Simulation summary

At the GGA-PBE level, Ba$_2$HfZrO$_6$ (P4/mmm) shows a calculated E$_g$^dir of 3.561 eV.
According to HSEsol, CuScO$_2$ (P6$_3$/mmc) (with the lattice vectors of CuInO$_2$) has a calculated E$_g$^dir of 3.837 eV. Experiment gives unstrained CuScO2 (3-layer polytype, R-3m) an optical gap of 3.88 eV (powder, UV-vis absorption spectra).
According to GW (G0W0@LDA), GaAlN$_2$ (P3m1) ((0001) in-plane biaxial strain of -1.6%) has a calculated E$_g$^dir of 4.236 eV.
At the HSE06@PBE level, CaZn2P2 (P-3m1) (+0.75% biaxial strain in the (11-20) plane) shows a calculated E$_g$^dir of 1.889 eV.
At the GW (G0W0@PBE) level, alpha-NaCoO$_2$ (under 15 GPa) shows a calculated E$_g$^dir of 2.124 eV.
According to HSE06@PBE, Cs$_2$Sn$_2$Cl$_3$Br$_3$ (P$\bar{4}$m2) (under uniaxial strain of +1.2% in the [100] direction) has a calculated E$_g$^dir of 1.413 eV. As measured, unstrained CsSnCl1.5Br1.5 (alloy, Pm-3m) has a band gap of 2.26 eV (diffuse reflectance).
According to GGA-PBEsol, In$_2$GaAlAs$_4$ (Fmm2) (remark: doubtful: the gap is so narrow that the bands may be crossed or inverted) has a calculated E$_g$^dir of 0.072 eV.
According to MS2, pyrochlore La$_2$Ti$_2$O$_7$ has a calculated E$_g$^dir of 3.253 eV. As measured, La2Ti2O7 (P21) has an optical gap of 4.0 eV.
At the GGA-PBEsol level, theta-Al2O3 (C2/m) (-2% uniaxial strain along [001]) shows a calculated E$_g$^dir of 4.823 eV. Experiment gives unstrained Al2O3 (corundum, R-3c) a band gap of 9.1 eV (300 K, normal-incidence specular reflectance).
At the PBE0 level, AlScTa$_2$O$_8$ (P2) shows a calculated E$_g$^dir of 6.225 eV.
At the optB88-vdW level, 1T-SnSe$_2$ (P$\bar{3}$m1) shows a calculated E$_g$^dir of 0.318 eV. In experiments on it, the smallest direct gap is 1.97 eV (CdI2 type, single crystal, 77 K, allowed direct transitions, optical absorption edge).
At the PBE+D3(BJ) level, SnPtS$_4$ (P2/m) shows a calculated E$_g$^dir of 1.114 eV.
At the HSE06@PBE level, K$_2$SnCSiO$_7$ (P2$_1$/m) shows a calculated E$_g$^dir of 5.208 eV.
According to GGA-PBE, orthorhombic ZnSiN$_2$ (under 5 GPa) has a calculated E$_g$^dir of 3.846 eV.
According to HSE06@PBE, GaAlSb2 (R3m) has a calculated E$_g$^dir of 0.889 eV.
According to PBE0+D4, Na$_2$CaNI (P4/mmm) (under uniaxial strain of -3% in the [100] direction) has a calculated E$_g$^dir of 1.689 eV.
According to GGA-PBEsol, LuSi$_2$NbO$_8$ (I$\bar{4}$m2) has a calculated E$_g$^dir of 2.991 eV.
According to B3LYP, SnTiS2Se2 (P3m1) (+1% biaxial strain in the (0001) plane) (remark: doubtful: the step to a band edge, which was taken from another method's bands, may not hold here) has a calculated E$_g$^dir of 1.474 eV.
At the HSE06@PBE level, LaLuAl$_2$O$_6$ (P4/mmm) (under 5 GPa) shows a calculated E$_g$^dir of 5.487 eV.
At the HSE06@PBE level, a 2D slab of SnPtSe$_2$S$_2$ shows a calculated E$_g$^dir of 1.863 eV.
At the SCAN level, double perovskite Cs$_2$AgAsCl$_6$ (under uniaxial strain of -1.2% in the [001] direction) shows a calculated E$_g$^dir of 2.563 eV.
At the HSE06@PBE level, KLi4NbO5 (P-1) shows a calculated E$_g$^dir of 6.070 eV.
According to GW (G0W0@PBE), 4H-ZnS (P63mc) (+1.5% biaxial strain in the (0001) plane) has a calculated E$_g$^dir of 3.201 eV. Experimentally, unstrained ZnS (4H, P63mc) has a band gap of 3.85 eV.
At the DFT-LDA level, LiZnF$_3$ (Pm$\bar{3}$m) shows a calculated E$_g$^dir of 1.486 eV.